{"compound": "1T-ZrTe₂", "method": "r²SCAN+rVV10", "cell volume per atom [Å³ per atom]": 31.0}
{"compound": "BaFI", "space_group": "F4̄3m, cubic", "system": "P = 4 GPa", "method": "GGA-PBE", "cell volume per atom [Å³ per atom]": 32.9, "experiment": "BaFI (P4/nmm) at ambient pressure: volume = 28.74 Å³/atom (diffraction)"}
{"compound": "BaAu₃Ga₄", "space_group": "P4/mmm, tetragonal", "method": "RPBE", "cell volume per atom [Å³ per atom]": 23.5}
{"compound": "AlB₃N₃P", "space_group": "P3m1, trigonal", "method": "r²SCAN+D3(BJ)", "cell volume per atom [Å³ per atom]": 13.1}
{"compound": "ordered Mg₀.₄Cd₀.₂Zn₀.₄O", "space_group": "R3m, rhombohedral", "system": "R3m-ordered, unlike-pair fraction 20%", "method": "GGA-PBE", "cell volume per atom [Å³ per atom]": 13.2}
{"compound": "CuBiTeSe", "space_group": "Pmc21", "system": "+3% biaxial strain in the (100) plane", "method": "PET-OMat-S (machine-learned potential)", "cell volume per atom [Å³ per atom]": 29.9}
{"compound": "ordered W₀.₅Mo₀.₅", "space_group": "Cmme, orthorhombic", "method": "r²SCAN", "cell volume per atom [Å³ per atom]": 15.8}
{"compound": "SiGe", "space_group": "Amm2", "system": "+2.4% biaxial strain in the (100) plane", "method": "Tersoff (force field)", "cell volume per atom [Å³ per atom]": 22.0}
{"compound": "LaRu₃Si₂", "space_group": "P6/mmm, hexagonal", "system": "P = 8 GPa", "method": "r²SCAN", "remark": "doubtful: it relaxed to a cell whose proportions differ from the given one's by over 8%", "cell volume per atom [Å³ per atom]": 16.0, "experiment": "LaRu3Si2 (P63/m) at ambient pressure: volume = 16.55 Å³/atom (diffraction)"}
{"compound": "Sr₂MnFeO₆", "space_group": "P4/mmm, tetragonal", "method": "GGA-PBEsol", "cell volume per atom [Å³ per atom]": 11.0}
{"compound": "BaPbTi₂O₆", "space_group": "Amm2, orthorhombic", "system": "uniaxial [001] strain of -0.8%", "method": "MACE-MPA-0 (machine-learned potential)", "cell volume per atom [Å³ per atom]": 13.2}
{"compound": "NbPCl", "space_group": "P6̄m2, hexagonal", "system": "P = 6 GPa", "method": "PBE+D3(BJ)", "cell volume per atom [Å³ per atom]": 16.9}
{"compound": "WTi₂SnS₈", "space_group": "C2/m, monoclinic", "system": "uniaxial [001] strain of -1%", "method": "PET-MAD-S 1.6 (machine-learned potential)", "cell volume per atom [Å³ per atom]": 20.4}
{"compound": "ScPb₂SbO₆", "space_group": "P4/mmm, tetragonal", "system": "P4/mmm-ordered, unlike-pair fraction 67%", "method": "r²SCAN", "cell volume per atom [Å³ per atom]": 13.4}
{"compound": "Ir2GaBi", "space_group": "P-6m2", "method": "PET-OMAD-S (machine-learned potential)", "cell volume per atom [Å³ per atom]": 18.7}
{"compound": "Sc₂BiAlO₆", "space_group": "R3, rhombohedral", "system": "uniaxial [0001] strain of -1%", "method": "SevenNet-0 (machine-learned potential)", "cell volume per atom [Å³ per atom]": 12.1}
{"compound": "face-centered cubic Ru", "method": "GFN1-xTB (tight binding)", "cell volume per atom [Å³ per atom]": 14.1, "experiment": "Ru (P63/mmc): volume = 13.57 Å³/atom (diffraction)"}
{"compound": "MnCuAl₂", "space_group": "P4/mmm, tetragonal", "method": "MACE-MPA-0 (machine-learned potential)", "cell volume per atom [Å³ per atom]": 13.1}
{"compound": "CaZnO₂", "space_group": "P3m1, trigonal", "method": "rigid-ion Morse (force field)", "cell volume per atom [Å³ per atom]": 11.3}
{"compound": "Pd2CoNiO4", "space_group": "P2/m", "method": "GGA-PBEsol", "cell volume per atom [Å³ per atom]": 10.3}
{"compound": "RbH₂PO₄", "space_group": "P2₁/m, monoclinic", "method": "MACE-MPA-0 (machine-learned potential)", "cell volume per atom [Å³ per atom]": 14.2, "experiment": "volume = 13.58 Å³/atom (diffraction)"}
{"compound": "ordered Ge₀.₅Si₂.₅N₄", "space_group": "I4̄, tetragonal", "system": "uniaxial [110] strain of +1.5%", "method": "SevenNet-l3i5 (machine-learned potential)", "cell volume per atom [Å³ per atom]": 10.1}
{"compound": "Na6CS", "space_group": "Pmmm", "method": "GGA-PBEsol", "cell volume per atom [Å³ per atom]": 26.3}
{"compound": "Ru₁₁Rh", "space_group": "Amm2, orthorhombic", "method": "PET-OMat-S (machine-learned potential)", "cell volume per atom [Å³ per atom]": 13.8}
{"compound": "ordered Cd₀.₂₅Zn₀.₇₅Te", "space_group": "Amm2, orthorhombic", "system": "uniaxial [001] strain of +2.4%", "method": "bond-order (force field)", "cell volume per atom [Å³ per atom]": 29.2}
{"compound": "Au₂ZnSiH₈", "space_group": "P3m1, trigonal", "method": "PBE+D3(BJ)", "cell volume per atom [Å³ per atom]": 13.4}
{"compound": "ordered Cd₀.₅Zn₀.₅SnO₂", "space_group": "P4mm, tetragonal", "method": "SevenNet-0+D3(BJ) (machine-learned potential)", "cell volume per atom [Å³ per atom]": 14.8}
{"compound": "Li₂Ba₂Cd₃Sn₃", "space_group": "Cm, monoclinic", "method": "GGA-PBEsol", "remark": "doubtful: the k-mesh, or the interpolation on it, may be too coarse", "cell volume per atom [Å³ per atom]": 26.8}
{"compound": "Ru4Ge3Si", "space_group": "R3", "system": "+1% biaxial strain in the (11-20) plane", "method": "PET-MAD-S 1.6 (machine-learned potential)", "cell volume per atom [Å³ per atom]": 14.3}
{"compound": "Lu₃CuS₃Te₂", "space_group": "P6̄2m, hexagonal", "system": "ε_biax = -3% in the (101̄0) plane", "method": "GGA-PBE", "cell volume per atom [Å³ per atom]": 35.4}
{"compound": "ordered InP₀.₅As₀.₅", "space_group": "P4̄m2, tetragonal", "method": "GGA-PBE", "cell volume per atom [Å³ per atom]": 28.0}
{"compound": "NbWS₃Se", "space_group": "P3m1, trigonal", "method": "PBE+D3(BJ)", "cell volume per atom [Å³ per atom]": 18.6}